Computed values

Calculations on orthorhombic CuO3Sr2 [#71] with rev-vdW-DF2 yield a V/N of 15 Å^3/atom. As measured, it has a volume of 14.54 Å³/atom (diffraction).
Calculations on CuAu-type CuInSe2 (biaxially strained by -1.5% in the (001) plane) with PET-OMAD-S+D3(BJ) (machine-learned potential) yield a V/N of 23 Å^3/atom. Measurements on unstrained CuInSe2 (I-42d) find a volume of 24.30 Å³/atom (293 K, diffraction).